Q: What does PET-OMAD-S (machine-learned potential) give for VNbTaN3 in Cm?
A: The K0 is 307 GPa.

Task: estimate the DFT-r2SCAN result for Al4ZnCdO8 in R3m.
Answer: min. optical phonon freq. at Γ (imag. as negative) 130.4 cm⁻¹, mean κ_lat (T = 300 K) 5.632 W/m-K, κL (⊥ c, 300 K) 5.630 W/m-K, lattice contribution to the c-axis thermal conductivity at 300 K 5.638 W/m-K and mean phonon thermal conductivity κph at 300 K, excluding phonon-isotope scattering 5.686 W/m-K

Task: estimate the r2SCAN+D3(BJ)-ATM result for InGa3N4 in R3m.
Answer: volume 12.3 Å3/atom

Q: What does DFT-r2SCAN give for Ni4SiGe in Imma?
A: The formation energy from the elements is -0.34 eV per atom.

Task: estimate the rigid-ion Morse (force field) result for SrZn3O4 in Pm-3m.
Answer: Voigt–Reuss–Hill shear modulus 69.36 GPa, Hill Young's modulus EH 173.5 GPa, single-crystal elastic constant C11 216.2 GPa, single-crystal elastic constant C12 65.78 GPa, single-crystal elastic constant C44 65.71 GPa and Poisson's ratio (Voigt–Reuss–Hill average) 0.251

Q: What does DFT-HSE06 give for FeMn2Ta3 in P4/mmm (remark: doubtful: the cell isn't fully relaxed)?
A: The magnetic moment per atom is 0.18 Bohr magnetons per atom.

Task: estimate the MACE-MPA-0 (machine-learned potential) result for AgLiTe in F-43m.
Answer: volume 23.6 Å3/atom

Q: What does GAM give for Ga4SiGeSe2 in I-4 (remark: doubtful: it includes the strain energy of another functional's geometry)?
A: The formation energy from the elements is -0.20 eV per atom.

Task: estimate the DFT-PBEsol result for EuIrCuZn in R3m.
Answer: ρ_calc 10.31 g/cc, nearest-neighbor distance averaged over all atoms 2.575 Å, cell length a 4.270 Å, cell parameter along the c axis 14.48 Å and average Eu-site bond length (14 nearest neighbors) 3.242 Å

Task: estimate the DFT-HSE06 result for massicot (PbO) (+1% equibiaxial strain in (100)).
Answer: computed minimum vertical band gap 3.275 eV
When unstrained PbO (P4/nmm) is measured, the smallest direct gap is 2.84 eV (300 K, optical absorption).

Q: What does DFT-HSE06 give for CuScTe2 in P-42_1m?
A: The electron effective mass m* is 0.56 m_e.

Task: estimate the DFT-r2SCAN result for AuRb5I4 in I4/mmm (remark: without LO-TO splitting).
Answer: highest-frequency Γ mode without LO–TO splitting 91 cm⁻¹

Q: What does DFT-PBEsol give for CuRhCoTi in F-43m?
A: The volume is 12.5 Å3/atom.

Q: What does DFT-r2SCAN give for Ir2Ti2Y in Fmmm?
A: The density of states within about 0.4 eV of the Fermi energy is 0.854 states/eV per atom.

Q: What does DFT-r2SCAN give for IrCoZr2La in Cmcm?
A: The formation energy from the elements is -0.48 eV per atom.

Q: What does DFT-PBEsol give for GaSr2O3H in I4mm?
A: The computed minimum vertical band gap is 3.074 eV.